DFT results

We ran SevenNet-0 (machine-learned potential) on In2Os2O7 in Fd-3m and found that its G_VRH is 67.74 GPa, its Hill Young's modulus E_H is 180.3 GPa, its elastic stiffness c11 is 273.1 GPa, its elastic stiffness c12 is 130.5 GPa, its elastic stiffness c44 is 65.46 GPa and its isotropic Poisson ratio (VRH) is 0.331.
We ran r2SCAN on TaTi3Si4 in Pmmm, No. 47 (+1.6% biaxial strain in the (001) plane) and found that its length of lattice vector a is 3.635 Å, its unit-cell edge length b is 4.468 Å, its c-axis length is 7.422 Å, its crystallographic density D_x is 6.020 g/cc, its mean nearest-neighbor separation is 2.592 Å and its shortest Ti nearest-neighbour distance is 2.575 Å.
When zinc(II) chloride in Pnnm, No. 58 is calculated with PBEsol, the cell volume per atom is 20.3 Å³/atom. Measurements on ZnCl2 (P21/c) find a volume of 25.10 Å³/atom (diffraction).
We ran SevenNet-0 (machine-learned potential) on BaNbMnSb2 in I-4m2, No. 119 and found that its lowest zone-centre optic mode frequency (negative when imaginary) is 35.00 cm⁻¹.
When Co2PdNiGe4 in Pm (-0.75% biaxial strain in the (001) plane) is calculated with PBEsol, the length of lattice vector a is 5.357 Å, the unit-cell edge length b is 3.335 Å, the c-axis length is 6.038 Å, the crystallographic density D_x is 8.830 g/cc, the mean nearest-neighbor separation is 2.339 Å and the shortest Co nearest-neighbour distance is 2.266 Å.
When ordered Zn0.5Cd0.5SnO2 in Amm2, No. 38 is calculated with PBE+D3(BJ) (remark: doubtful: it includes the strain energy of another functional's geometry), the ΔE_f is -1.10 eV per atom.
We ran CHGNet 0.3.0 (machine-learned potential) on ordered Ge0.25Si0.75 in P3m1, No. 156 and found that its lowest zone-centre optic mode frequency (negative when imaginary) is 93.99 cm⁻¹.
When ordered In0.75Al0.25P0.75As0.25 in Amm2, No. 38 (at 3 GPa) is calculated with PBE, the DOS near E_F (about ±0.2 eV) is 0.490 states/eV per atom.
When gallium monoarsenide is calculated with r2SCAN, the B_0 is 73 GPa. Experimentally, it has a bulk modulus of 74.8 GPa (single crystal, 300 K, from single-crystal elastic constants).
We ran PBE+D3(BJ) on VPt2Se4Te2 in P-3m1, No. 164 and found that its ΔE_f is -0.39 eV per atom.
When TaIrS4 in Pmn2_1, No. 31 is calculated with PBE+D3(BJ), the cell volume per atom is 18.6 Å³/atom.
We ran PBEsol on SrMg2Bi2 in P-3m1, No. 164 (+2.4% uniaxial strain along [11-20]) and found that its average strain perpendicular to the loading direction is -0.612 %.
When MnRuPt3Ni3 in P4mm, No. 99 is calculated with PBE, the cell volume per atom is 13.5 Å³/atom.
We ran r2SCAN on orthorhombic Ca3Mn2O7 in Cmc2_1, No. 36 (+3% uniaxial strain along [001], other dimensions held) and found that its largest on-site spin moment is 2.798 μB, its strain-induced change in total energy is 6.811 meV per atom and its uniaxial tensile stress (negative in compression) is 6.800 GPa.
We ran PBE0@PBE on a sheet of WSSe (+3% uniaxial strain in its plane, at right angles to a shortest lattice vector) and found that its EA is 3.23 eV.
When KPb2AsF2 in P-6m2, No. 187 (at 2 GPa) is calculated with HSE06@PBE, the theoretical bandgap energy is 0.53 eV.
We ran LDA on TaSiCSn in Pmm2, No. 25 (at 5 GPa) and found that its theoretical bandgap energy is 0.00 eV.
We ran PBEsol on TaMnFe4 in P-6m2, No. 187 and found that its magnetic moment is 1.44 Bohr magnetons per atom.
When CoPdCu in P3m1 is calculated with MACE-MPA-0 (machine-learned potential) (remark: without LO-TO splitting), the highest-frequency Γ mode without LO–TO splitting is 237 cm⁻¹.
When Li2NiFeO4 in I-4m2, No. 119 is calculated with MACE-MPA-0 (machine-learned potential), the lowest zone-centre optic mode frequency (negative when imaginary) is 119.9 cm⁻¹.
When zinc-blende GaSb in F-43m (on the lattice of AlSb) is calculated with PET-MAD-S 1.6 (machine-learned potential), the B_0 is 43 GPa. Measurements on unstrained GaSb (F-43m) find a bulk modulus of 56 GPa (polycrystal, 298 K).
We ran HSEsol on InSbSe2Te in R3m, No. 160 and found that its theoretical bandgap energy is 0.54 eV.
When Hf3Co3GeSi2 in P-62m, No. 189 is calculated with PBE, the ΔE_f is -0.73 eV per atom.
We ran PBEsol on BAlNP in R3m, No. 160 (-1% biaxial strain in the (0001) plane) and found that its strain-induced change in total energy is 3.284 meV per atom and its mean in-plane stress σ_∥ (positive = tensile) is -4.545 GPa.
We ran PW91 on ilmenite-type MnNiO3 (remark: not the ground state) and found that its m_e* is 2.26 m0.
When Rb6OBr4 in R-3c, No. 167 is calculated with revTPSS (remark: doubtful: it includes the strain energy of another functional's geometry), the ΔE_f is -1.64 eV per atom.
We ran LDA on ordered In1.5Ga0.5O3 in R3, No. 146 and found that its m_e* is 0.16 m0.
We ran LDA on B2 NiAl in Pm-3m (+1.6% biaxial strain in the (111) plane) and found that its cell volume per atom is 11.7 Å³/atom. As measured, unstrained NiAl (Pm-3m) has a volume of 11.96 Å³/atom (diffraction).
We ran PBE on Cs2RbI3 in I4/mmm and found that its ΔE_f is -1.71 eV per atom.
We ran MACE-MPA-0 (machine-learned potential) on Ga7Te10 in R32 (-2.4% uniaxial strain along [1-100]) and found that its cell volume per atom is 33.1 Å³/atom. In experiments on unstrained Ga7Te10 (R32), the volume is 31.10 Å³/atom (diffraction).
When manganese germanium nitride in P3m1, No. 156 is calculated with PBE (remark: not the ground state), the mean carrier speed at the Fermi energy is 2.545 10⁵ m/s and the largest on-site spin moment is 2.382 μB. When MnGeN2 (Pna21) is measured, the ordered moment is 3.5 μB (for Mn, 298 K).
When CoMnV2O7 in C2 (+1.5% uniaxial strain along [010]) is calculated with PBEsol, the magnetic moment is 0.71 Bohr magnetons per atom.